{"formula": "KZnAs", "sg": "P4/nmm", "xc": "DFT-r2SCAN", "average volume per atom [Å^3/atom]": 24, "experimental value": "KZnAs (P63/mmc): volume 26.43 Å³/atom (diffraction)"}
{"formula": "SrLaGaO4", "sg": "Cmcm, No. 63", "xc": "DFT-r2SCAN", "average volume per atom [Å^3/atom]": 13}
{"formula": "Cs2LiAlAs2", "sg": "P-4m2, No. 115", "xc": "r2SCAN+rVV10", "average volume per atom [Å^3/atom]": 28}
{"formula": "ScInAl2O6", "sg": "P-3m1, No. 164", "xc": "DFT-r2SCAN", "average volume per atom [Å^3/atom]": 11}
{"formula": "GeH2TeO6", "sg": "P1, No. 1", "xc": "r2SCAN+rVV10", "average volume per atom [Å^3/atom]": 10}
{"formula": "Cu2MgTiTe4", "sg": "P-42m, No. 111", "xc": "r2SCAN+rVV10", "average volume per atom [Å^3/atom]": 29}
{"formula": "CuGaCl4", "sg": "P-42c", "xc": "DFT-HSE06", "average volume per atom [Å^3/atom]": 27, "experimental value": "volume 24.90 Å³/atom (288 K, diffraction)"}
{"formula": "BiSnNb2S4", "sg": "R-3m", "xc": "r2SCAN+rVV10", "average volume per atom [Å^3/atom]": 21}
{"formula": "Zr2S", "sg": "Pnnm", "xc": "r2SCAN+rVV10", "average volume per atom [Å^3/atom]": 19}
{"formula": "V16Mo16O87Te", "sg": "R3m, No. 160", "case": "ISPIN = 1", "xc": "r2SCAN+rVV10", "average volume per atom [Å^3/atom]": 14}
{"formula": "Ru3Pt", "sg": "R-3m", "case": "no spin", "xc": "DFT-r2SCAN", "average volume per atom [Å^3/atom]": 14}
{"formula": "ZrFeSi", "sg": "Pnma, No. 62", "xc": "DFT-PBEsol", "average volume per atom [Å^3/atom]": 14}
{"formula": "La2WO6", "sg": "P212121", "xc": "r2SCAN+U", "average volume per atom [Å^3/atom]": 15, "experimental value": "La2WO6 (Pmn21): volume 15.04 Å³/atom (298 K, diffraction)"}
{"formula": "Cd3I5", "sg": "P3m1", "xc": "r2SCAN+rVV10", "average volume per atom [Å^3/atom]": 36}
{"formula": "InBi", "sg": "P4/nmm, No. 129", "xc": "DFT (LDA)", "average volume per atom [Å^3/atom]": 28, "experimental value": "volume 29.88 Å³/atom (diffraction)"}
{"formula": "Sb7Te", "sg": "P3m1, No. 156", "xc": "r2SCAN+rVV10", "average volume per atom [Å^3/atom]": 31}
{"formula": "CaTh4(AsO4)6", "sg": "C2, No. 5", "xc": "DFT-r2SCAN", "average volume per atom [Å^3/atom]": 13}
{"formula": "TmTi31C32", "sg": "C2/m", "xc": "DFT-r2SCAN", "average volume per atom [Å^3/atom]": 10}
{"formula": "Li3Ga7Ge6N16", "sg": "P63, No. 173", "xc": "DFT-r2SCAN", "average volume per atom [Å^3/atom]": 11}
{"formula": "CaZnHf2O6", "sg": "R-3, No. 148", "xc": "DFT-r2SCAN", "average volume per atom [Å^3/atom]": 12}
{"formula": "Bi3Ga5O12", "sg": "P1, No. 1", "xc": "DFT-r2SCAN", "average volume per atom [Å^3/atom]": 13}
{"formula": "WSi2N4", "sg": "P63/mmc, No. 194", "xc": "r2SCAN+rVV10", "average volume per atom [Å^3/atom]": 10}
{"formula": "Ni3IrGe4", "sg": "P21/m, No. 11", "xc": "DFT-r2SCAN", "average volume per atom [Å^3/atom]": 14}
{"formula": "NaLiO", "sg": "P63/mmc, No. 194", "xc": "DFT-r2SCAN", "average volume per atom [Å^3/atom]": 10}